[MACE-MPA-0+D3(BJ) (machine-learned potential)] ZnCuSn2O6 (Cm) (remark: doubtful: it relaxed to a cell whose proportions differ from the given one's by over 8%): volume = 12.3 Å³ per atom
[PBEsol] InGa5N6 (Cm, #8), +3% uniaxial strain parallel to [001]: volume = 12.2 Å³ per atom
[PBEsol] PbCaNb2O6 (P4/mmm, #123): volume = 12.9 Å³ per atom
[PBE] MnP-type PdSi (Pnma): volume = 15.0 Å³ per atom [observed: volume 14.51 Å³/atom (diffraction)]
[PBE] KInSe2 (I-42d, #122): volume = 34.2 Å³ per atom [observed: KInSe2 (C2/c): volume 31.17 Å³/atom (diffraction)]
[MACE-MPA-0 (machine-learned potential)] NaCl-type hafnium carbide, at 10 gigapascals: volume = 12.2 Å³ per atom
[PET-OMat-S (machine-learned potential)] Fe3Co4Ni2Ge3 (P-3m1, #164): volume = 11.8 Å³ per atom
[PBEsol] Ga5AlN6 (P3m1), -1% uniaxial strain along [11-20]: volume = 11.2 Å³ per atom
[EAM (force field)] Co2Ni3Cu3 (P4mm, #99), under biaxial strain of -1% in the (110) plane: volume = 11.2 Å³ per atom
[r2SCAN] Ga2NSb (R3m): volume = 19.2 Å³ per atom
[LDA] WMoO2S2 (P-6m2, #187): volume = 14.0 Å³ per atom
[r2SCAN] wurtzite indium antimonide, under biaxial strain of -1% in the (0001) plane: volume = 34.7 Å³ per atom [observed: unstrained InSb (F-43m): volume 33.85 Å³/atom (diffraction)]
[SevenNet-l3i5 (machine-learned potential)] PbCdF4 (P4/mmm): volume = 15.8 Å³ per atom
[TPSS] CaSrHf2O6 (P4/mmm, #123), at 3 gigapascals: volume = 13.6 Å³ per atom
[PBE] rock-salt sodium fluoride (Fm-3m, #225), under biaxial strain of -1% in the (111) plane: volume = 12.8 Å³ per atom [observed: unstrained NaF (Fm-3m): volume 12.49 Å³/atom (341 K, diffraction)]
[SevenNet-l3i5+D3(BJ) (machine-learned potential)] CuGaBr4 (C2/m, #12), +0.5% uniaxial strain parallel to [010]: volume = 25.0 Å³ per atom
[PET-MAD-S 1.6 (machine-learned potential)] HfZrSiTa (Pm, #6): volume = 19.2 Å³ per atom
[EAM (force field)] Ta3W4Ag (Pm, #6): volume = 17.0 Å³ per atom
[PBE+D3(BJ)] Hf3ZrS3Se5 (P3m1, #156), under biaxial strain of +1.2% in the (0001) plane: volume = 23.7 Å³ per atom
[r2SCAN] ScLuAl2O6 (I-42m): volume = 9.6 Å³ per atom
[PBE] CdHgS2 (R3m, #160), under biaxial strain of +1.2% in the (0001) plane: volume = 26.9 Å³ per atom
[PBE] SnCaHf2O6 (Amm2): volume = 14.4 Å³ per atom
[PBE] MnP-type PtGe (Pnma): volume = 16.9 Å³ per atom [observed: volume 16.14 Å³/atom (diffraction)]
[PET-OMat-S (machine-learned potential)] cubic potassium hexachlorotellurate (Fm-3m, #225): volume = 31.1 Å³ per atom [observed: volume 28.96 Å³/atom (diffraction)]
[PBEsol] VNbO4 (Pmma), spins ferromagnetic: volume = 17.6 Å³ per atom
[PBEsol] Cs2Pd2PtS4 (Fmmm): volume = 26.1 Å³ per atom
[PBE+D3(BJ)] W2SeTe3 (P-3m1, #164), at 1 gigapascals: volume = 22.5 Å³ per atom
[PET-MAD-S 1.6 (machine-learned potential)] Hg2STe (P3m1, #156): volume = 30.7 Å³ per atom
[MACE-MPA-0 (machine-learned potential)] In2GaAlSb4 (Cm, #8), under biaxial strain of +1.5% in the (001) plane: volume = 33.3 Å³ per atom
[LDA] Pd2NiSi6 (P-3m1, #164): volume = 14.7 Å³ per atom
[MACE-MPA-0 (machine-learned potential)] cubic aluminum nitride (F-43m, #216): volume = 10.7 Å³ per atom [observed: AlN (P63mc): volume 10.43 Å³/atom (diffraction)]
[MACE-MPA-0 (machine-learned potential)] CoAgCu (Imm2), at 6 GPa: volume = 13.2 Å³ per atom